{"formula": "(01-12) GaF3 at the fivefold site", "case": "reaction Ga(NMe2)2* + F* → Ga vacancy + GaF(NMe2)2(g) at a top Ga atom (originally bonded to 5 F), surface area of 2.01 nm² per cell", "xc": "rev-vdW-DF2//r²SCAN+rVV10", "remark": "not checked against measurements; a state may be metastable", "etch product desorption energy [eV]": 3.92}
{"formula": "elemental silicon (Si)", "case": "Si-vacancy-assisted migration of Si-site As, path: the lowest for long-range travel, charge 0", "xc": "hybrid DFT (HSE06)", "remark": "a rival form or path lies close; the same calculation in r2SCAN missed its lab check", "lowest principal value of the migration dipole tensor, P_saddle − ⟨P_ground⟩ with the ground state averaged over its orientations (positive when it dilates the lattice) [eV]": -19.7, "intermediate principal value of the saddle-point elastic dipole tensor relative to the orientation-averaged ground state (positive = expansive) [eV]": -2.0, "largest principal value of the saddle-point elastic dipole tensor relative to the orientationally averaged ground-state dipole tensor (positive for lattice expansion) [eV]": 3.4}
{"formula": "the gas-phase dissociative electron attachment e⁻ + GeF(NH2) → GeF⁻ + NH2", "xc": "PBE0-D3(BJ)//ωB97X-D3(BJ)", "remark": "not checked against measurements", "0 K thermochemical limit for the reaction [eV]": 2.75}
{"formula": "ZrO2 (polar orthorhombic Pca2₁) doped with Er on 6.25% of the cation sublattice and charge-balanced by vacancies on 1.56% of O sites", "case": "fully relaxed, one Zr30Er2O63 special quasirandom structure (SQS), single-domain, x_1 along the long axis and x_3 along P, with P referenced to fluorite", "xc": "hybrid DFT (HSE06)", "remark": "not checked against measurements", "d33 [pm/V]": -1.3, "d31 [pm/V]": -3.2, "d32 [pm/V]": -2.7, "d15 [pm/V]": -3.5, "d24 [pm/V]": 7.6, "clamped-film piezoelectric coefficient d33,f along c [pm/V]": -3.08}
{"formula": "Pt2MoSi3", "sg": "#26", "case": "axes a < c < b", "xc": "DFT (r2SCAN)", "cell parameter a [Å]": 3.485, "unit-cell edge length b [Å]": 9.208, "cell length c [Å]": 5.503, "experiment": "a = 3.484, b = 9.151, c = 5.482 Å (293 K, diffraction, on the paper's own axes)"}
{"formula": "N(CH3)2* + HCOOH* → HN(CH3)2* + HCOO* on Mo(110)", "xc": "harmonic transition-state theory on rev-vdW-DF2", "remark": "this method missed its lab check on barriers", "log10 k_fwd (s⁻¹ per site, unit coverages) at 200 °C": 5.9, "log10 k_fwd (s⁻¹ per site, unit coverages) at 300 °C": 7.2, "log10 k_fwd (s⁻¹ per site, unit coverages) at 400 °C": 8.1, "log10 of the reverse rate constant in s⁻¹ at 300 °C, per site at unit coverages": 4.0}
{"formula": "gaseous Ta(vinyl)F4⁺", "case": "doublet, cation of: tetrafluoro(vinyl)tantalum", "xc": "ωB97X-D3(BJ)", "zero-point vibrational energy (ZPVE) [eV]": 1.324}
{"formula": "near-interface Si dangling bond backed by three O, SiO2 on Si0.75Ge0.25(110) strained to Si", "case": "4.3 Å into the amorphous SiO2 from interface 2, total charge 0, reaction: Si• + NH3 → Si-NH2 + H", "xc": "r²SCAN+rVV10", "remark": "one path at one site in one model; the bonds that change differ from those named; an end point may not be fully relaxed; the products have a lower arrangement; not checked against measurements", "backward barrier [eV]": 0.26}
{"formula": "substitutional Sn at a site 4.4 Å below the W(110) surface", "xc": "r²SCAN+rVV10 on rescaled rev-vdW-DF2 geometries", "remark": "the same calculation in rev-vdW-DF2 missed its lab check on pure metals", "Sn-for-W substitution energy vs. α-Sn(s) and W(s) [eV]": 1.76}
{"formula": "the reaction CHCHO* → C2H2* + O* on Ru(10-15)", "xc": "RPBE//rev-vdW-DF2", "remark": "not checked against measurements", "reaction energy for separately adsorbed reactants and products [eV]": -1.11}
{"formula": "a-Al2O3 (7.2 OH/nm²)", "case": "reaction C3H7Cl2OSi* + H2 → C3H8Cl2OSi + H* at a full inhibitor layer of trichloro(propyl)silane (bound by Si(nPr)Cl3 + H* → SiC3H7Cl2* + HCl; 2.7 per nm²), surface cell area 1.11 nm², p = 10 Pa", "xc": "transition-state theory on HSE06-D3(BJ)//r²SCAN+rVV10", "remark": "r2SCAN+rVV10 missed its lab check on layers' densities and losses; one patch of a glass that a learned potential made; the slab has a lower form; with estimated vibrations", "log10 of the first-order rate constant for reaction of the adsorbed species, in s⁻¹, at 250 °C": -10.9}
{"formula": "low-density amorphous structure of InGaZnO4 at 4.75 grams per cubic centimetre", "case": "In atom (bonded to 5 O; 2.75 Å from the defect) at an O vacancy (charge +2; the missing O was bonded to 3 In; nearest metals In at 2.3 Å, In at 2.5 Å, In at 2.7 Å, Ga at 3.2 Å and Ga at 3.6 Å)", "xc": "LAK on r²SCAN geometries", "remark": "such values missed their lab check, which had only other elements; a learned potential made the glass", "¹¹⁵In C_Q [MHz]": 291}
{"formula": "wurtzite AlN with 4.17% Be on the cation sublattice and 4.17% O on the anion sublattice", "case": "zero pressure, single Al46Be2N46O2 SQS realization, uniform (no nucleation or domain walls) switching through the layered hexagonal structure", "xc": "DFT (PBEsol)", "remark": "not checked against measurements", "activation barrier for ferroelectric switching [meV per formula unit]": 194.7, "ΔE(reversed − initial), same dopant site occupancy [meV per formula unit]": 0.8, "Ps = ΔP/2 along the c axis [μC/cm2]": 133.2}
{"formula": "gas-phase reaction WF6 + SiH3NHSiH3 → W(N(SiH3)2)F5 + HF", "case": "second reactant: a molecular model of an imide bridge; surface modeled: silicon nitride", "xc": "transition-state theory with Eckart tunneling on ωB97M-V//ωB97X-D3(BJ)", "remark": "not checked against measurements", "decadic logarithm of the reaction rate constant in cm³ per molecule per second at 100 °C in the high-pressure limit": -31.0, "decadic logarithm of the reaction rate constant in cm³ per molecule per second at 200 °C in the high-pressure limit": -27.7, "decadic logarithm of the reaction rate constant in cm³ per molecule per second at 300 °C in the high-pressure limit": -25.5, "decadic logarithm of the reaction rate constant in cm³ per molecule per second at 400 °C in the high-pressure limit": -24.0}
{"formula": "zinc monoxide (ZnO)", "case": "V_Zn, total magnetic moment 3 μB for q = +1 and 2 μB for q = 0", "xc": "DD-r²SCAN", "remark": "such values missed their lab check", "vertical emission energy for recombination of a conduction band electron with the defect in charge state +1 [eV]": 1.56, "E_abs for electron photoemission to the conduction band from q = 0 (vertical) [eV]": 3.25, "vertical emission energy for radiative hole capture at charge state 0 [eV]": 0.10, "vertical optical ionization energy, hole to the valence band, initial charge state +1 [eV]": 1.79}
{"formula": "ferroelectric lithium metaniobate", "sg": "#161", "case": "Cu_i", "xc": "DFT (r2SCAN)", "remark": "the guest may have taken a host atom's site", "Q_Bader(Cu), q = +4 [e]": 1.52, "Q_Bader(Cu), q = +3 [e]": 1.48, "Q_Bader(Cu), q = +2 [e]": 1.26, "Q_Bader(Cu), q = +1 [e]": 0.85}